When AlIn$_3$Sc$_4$N$_8$ (Pm) is calculated with MACE-MPA-0 (machine-learned potential), the lowest optical phonon at the zone centre (negative if imaginary) is 90.92 cm⁻¹.
When HgSrPBr (Pmm2) (+1% uniaxial strain along [001]) is calculated with PET-OMAD-S+D3(BJ) (machine-learned potential), the lowest optical phonon at the zone centre (negative if imaginary) is 54.20 cm⁻¹.
When HgCdMgSe$_3$ (P3m1) is calculated with r2SCAN, the lowest optical phonon at the zone centre (negative if imaginary) is 21.43 cm⁻¹.
We ran vdW-DF-C09 on hexagonal GaS and found that its lowest optical phonon at the zone centre (negative if imaginary) is 28.02 cm⁻¹.
When TiO$_2$-II (+1.6% uniaxial strain along [001], other dimensions held) is calculated with MACE-MPA-0 (machine-learned potential), the lowest optical phonon at the zone centre (negative if imaginary) is 89.24 cm⁻¹.
When MoWO$_6$ (Amm2) is calculated with PBEsol, the lowest optical phonon at the zone centre (negative if imaginary) is 74.94 cm⁻¹.
We ran CHGNet 0.3.0 (machine-learned potential) on ScLaBiAlO6 (R3) and found that its lowest optical phonon at the zone centre (negative if imaginary) is 91.75 cm⁻¹.
When HfNbC2 (P4/mmm) (+1.6% biaxial strain in the (100) plane) is calculated with PET-MAD-S 1.6 (machine-learned potential), the lowest optical phonon at the zone centre (negative if imaginary) is 153.1 cm⁻¹.
When wurtzite InP (+6.75% shear strain between [11-20] and [1-100]) is calculated with Vashishta (force field), the lowest optical phonon at the zone centre (negative if imaginary) is 67.67 cm⁻¹.
When Cs2FBr (R-3m) is calculated with PBE, the lowest optical phonon at the zone centre (negative if imaginary) is 40.23 cm⁻¹ and the mean electronic relative permittivity is 2.493.
We ran PBEsol on GaPO$_4$ (I-4) and found that its lowest optical phonon at the zone centre (negative if imaginary) is 127.4 cm⁻¹, its mean electronic relative permittivity is 2.461, its long-wavelength refractive index (mean over directions) is 1.569 and its birefringence (extraordinary less ordinary index) is 0.013. Experimentally, GaPO4 (P3121) has an electronic permittivity of 2.57 (optical). Experimentally, GaPO4 (cristobalite type) has a refractive index of 1.56 (at 589 nm).
When LuNiFeO4 (R3m) is calculated with PET-OMat-S (machine-learned potential), the lowest optical phonon at the zone centre (negative if imaginary) is 86.09 cm⁻¹.
We ran PBEsol on tetragonal LiH$_2$N (-4.5% biaxial strain in the (110) plane) and found that its lowest optical phonon at the zone centre (negative if imaginary) is 76.45 cm⁻¹, its mean electronic relative permittivity is 2.894 and its long-wavelength refractive index (mean over directions) is 1.701.
We ran r2SCAN on GaBP$_2$ (P3m1) and found that its lowest optical phonon at the zone centre (negative if imaginary) is 128.2 cm⁻¹.
We ran PBEsol on Zn$_3$MgO$_4$ (P3m1) (+2% biaxial strain in the (0001) plane, other dimensions held) and found that its lowest optical phonon at the zone centre (negative if imaginary) is 73.77 cm⁻¹.
When BAlAsSb (R3m) is calculated with PBEsol, the lowest optical phonon at the zone centre (negative if imaginary) is 74.77 cm⁻¹.
When Sb$_4$PO$_4$Cl (C2/m) is calculated with SevenNet-l3i5 (machine-learned potential), the lowest optical phonon at the zone centre (negative if imaginary) is -34.67 cm⁻¹.
We ran PBEsol on SnMgN$_2$ (R3m) and found that its lowest optical phonon at the zone centre (negative if imaginary) is 120.0 cm⁻¹.
We ran PET-OMat-S (machine-learned potential) on cuprite Cu$_2$O (+4.5% shear strain between [001] and [110]) and found that its lowest optical phonon at the zone centre (negative if imaginary) is 53.29 cm⁻¹.
We ran LDA on SrAgAs (P63/mmc) (+2.4% uniaxial strain along [1-100]) (remark: doubtful: differences from other cells or methods may come from unequal k-meshes, smearings or other settings) and found that its lowest optical phonon at the zone centre (negative if imaginary) is 40.74 cm⁻¹.
We ran r2SCAN on SrGaSn (P63/mmc) and found that its lowest optical phonon at the zone centre (negative if imaginary) is 36.21 cm⁻¹.
When CdCa$_2$GeO$_5$ (Pmm2) is calculated with MACE-MPA-0 (machine-learned potential), the lowest optical phonon at the zone centre (negative if imaginary) is -26.87 cm⁻¹.
We ran LDA on Ca$_2$K$_2$AsP (P4mm) and found that its lowest optical phonon at the zone centre (negative if imaginary) is 48.59 cm⁻¹.
We ran PET-OMat-S (machine-learned potential) on BaLaFe2O6 (R32) and found that its lowest optical phonon at the zone centre (negative if imaginary) is -130.9 cm⁻¹.
We ran MACE-MPA-0+D3(BJ) (machine-learned potential) on ZrTiO4 (I-4m2) and found that its lowest optical phonon at the zone centre (negative if imaginary) is -145.7 cm⁻¹.
We ran PBEsol on orthorhombic tridymite (SiO2) (C2221) and found that its lowest optical phonon at the zone centre (negative if imaginary) is 44.81 cm⁻¹, its mean electronic relative permittivity is 2.215 and its long-wavelength refractive index (mean over directions) is 1.488. Experiment gives SiO2 (quartz, P3121) a refractive index of 1.54 (at 633 nm). Experiment gives SiO2 (α-quartz, P3121) an electronic permittivity of 2.4.
We ran PET-MAD-S 1.6+D3(BJ) (machine-learned potential) on SrV2O6 (Fm-3m) and found that its lowest optical phonon at the zone centre (negative if imaginary) is -438.1 cm⁻¹.
We ran PET-OMAD-S (machine-learned potential) on hexagonal diamond Si (P6$_3$/mmc) (-0.5% biaxial strain in the (10-10) plane) and found that its lowest optical phonon at the zone centre (negative if imaginary) is 81.24 cm⁻¹.
When TiTaS4 (Cmmm) is calculated with PBEsol, the lowest optical phonon at the zone centre (negative if imaginary) is 48.76 cm⁻¹.
We ran PET-OMat-S (machine-learned potential) on NbSi$_3$C$_4$ (P3m1) and found that its lowest optical phonon at the zone centre (negative if imaginary) is 100.5 cm⁻¹.
When TaNb3P4 (Pmm2) is calculated with MACE-MPA-0+D3(BJ) (machine-learned potential), the lowest optical phonon at the zone centre (negative if imaginary) is 87.37 cm⁻¹.
We ran PET-OMat-S (machine-learned potential) on Mo$_2$NbTi (C2/m) and found that its lowest optical phonon at the zone centre (negative if imaginary) is 151.8 cm⁻¹.